Simulation summary

CaBe2P2 (space group P-3m1) was studied in Boltzmann equation in the hybrid HSE06, where its relative weight of the Wigner coherence term in κ_lat at 300 K (BTE with the HSE06 hybrid functional) equals 0.51 %, its ratio of largest to smallest principal lattice thermal conductivity at 300 K from the phonon Boltzmann equation at the HSE06 level equals 1.62, its HSE06 Boltzmann-transport lattice thermal conductivity κ_l along the poorest-conducting direction at 300 K equals 17.15 W m-1 K-1, its mean ratio of phonon linewidth to phonon frequency at 300 K from the Boltzmann equation with HSE06 force constants equals 0.63 % and its HSE06 lattice thermal conductivity κ_lat at 300 K, averaged over x, y and z equals 24.28 W m-1 K-1.

Within DFT (r2SCAN), orthorhombic ZnGeAsP (space group #24) is found to have a r2SCAN-BTE phonon thermal conductivity at 300 K, maximised over all directions of 23.24 W m-1 K-1 and a r2SCAN gain in phonon thermal conductivity at 300 K with all elements monoisotopic of 4.1 %.

tetragonal Fe2Ba2As4O11 (space group #140) (gap: HSE06, wavelength: 589, thickness: 500) was studied in r2SCAN+U with independent particles and HSE06's gap, at 589 nm, where its refractive index n at 589 nm (below the direct band gap) equals 2.00 and its birefringence Δn at 589 nm for a photon energy below the direct gap equals 0.016.

tetragonal VCaO2 (space group #141) was studied in DFT (r2SCAN), where its incompressibility equals 148 GPa.

monoclinic Ag3Pd6Te (space group #12) (temperature: 300) was studied in DFT (r2SCAN) (remark: without scattering by electrons; metallic, and in good metals electrons carry most of the heat; the lattice part leaves out scattering by electrons, so may be too high), where its r2SCAN-BTE phonon thermal conductivity at 300 K, maximised over all directions equals 1.61 W m-1 K-1, its average LTC at 300 K excluding isotope scattering, from r2SCAN Boltzmann transport calculations equals 1.36 W m-1 K-1, its lattice thermal conductivity along the a axis at 300 K from the Boltzmann transport equation with r2SCAN equals 1.57 W m-1 K-1, its lattice thermal cond. κ_latt ∥ b (T = 300 K, r2SCAN, Boltzmann eq.) equals 1.16 W m-1 K-1 and its κ_L,c(300 K) from DFT (r2SCAN) + phonon BTE equals 1.33 W m-1 K-1.

monoclinic InBiTe (space group #11) was studied in hybrid DFT (HSE06), where its calculated smallest valence-to-conduction band separation at the same k-point equals 1.05 eV, its crystal density equals 7.01 g/cm3 and its energy relative to competing phases equals 13 meV/atom.

Li4Co3Fe(PO4)4 (space group Pm) was studied in r2SCAN+U (remark: without scattering by spins), where its κ_ph,a (300 K, r2SCAN+U BTE) equals 2.99 W m-1 K-1, its r2SCAN+U phonon thermal conductivity in the b direction at 300 K from the Boltzmann transport equation equals 3.46 W m-1 K-1, its c-axis lattice thermal conductivity at 300 K from the Boltzmann transport equation with r2SCAN+U equals 2.39 W m-1 K-1, its phonon thermal conductivity κ_ph in the direction where it is highest, from the Boltzmann equation with r2SCAN+U at 300 K equals 3.46 W m-1 K-1 and its average κ_L at 300 K without isotope scattering (r2SCAN+U, phonon BTE) equals 2.96 W m-1 K-1.

CrB-type CaSi (space group Cmcm) was studied in DFT (r2SCAN), where its v_F (rms) equals 4.33 10⁵ m/s, its ω_p,a equals 2.70 eV, its plasma frequency for light polarized along b equals 1.93 eV and its ω_p,c equals 3.32 eV.

Within r2SCAN+rVV10, monoclinic Y2Na2B2TeO10 (space group #14) is found to have a crystal density of 4.36 g/cm3, an energy relative to competing phases of -16 meV/atom and an atomisation energy per atom of 5.90 eV atom⁻¹. In experiments on it, the density is 4.339 g/cm³ (calculated from X-ray cell, X-ray diffraction).

tetragonal In3ScS6 (space group #141) (temperature: 300) was studied in Boltzmann equation in r2SCAN, where its directionally averaged lattice thermal conductivity κ_L at 300 K from the r2SCAN phonon BTE equals 2.24 W m-1 K-1, its minimum over directions of the r2SCAN lattice thermal conductivity (LTC) at 300 K equals 2.23 W m-1 K-1, its r2SCAN anisotropy ratio (max/min) of the lattice thermal conductivity κ_L at 300 K equals 1.02, its mean relative phonon linewidth at 300 K (r2SCAN) equals 2.7 % and its wave-like tunneling fraction of the lattice thermal conductivity at 300 K from the Boltzmann transport equation with r2SCAN equals 13.24 %.

rhombohedral Zr6CN3 (space group #146) was studied in r2SCAN, with independent particles, where its film extinction coefficient at 248 nm equals 1.79 and its film RI at 248 nm equals 2.51.

cubic W3ZrN4 (space group #221) was studied in DFT (r2SCAN), where its crystal density equals 13.69 g/cm3, its energy relative to competing phases equals 572 meV/atom and its DOS at E_F equals 0.57 per eV per atom.

Within hybrid DFT (HSE06), tetragonal CdKAs (space group #129) is found to have a calculated band gap E_g of 0.89 eV.

triclinic V3Cr2Li5O10 (space group #2) was studied in r2SCAN+U, where its total magnetic moment per atom equals 0.00 μB/atom.

Within r2SCAN, from the Fermi surface, hexagonal Sc2CSb (space group #194) is found to have a ⟨ω_p⟩ of 4.52 eV.

Within hybrid DFT (HSE06), trigonal Mn2BaAs2 (space group #164) is found to have a calculated smallest valence-to-conduction band separation at the same k-point of 1.72 eV and a calculated E_g (with SOC) of 0.77 eV. In experiments on Mn2BaAs2 (I4/mmm), the band gap is 0.86 eV (single crystal, infrared transmission).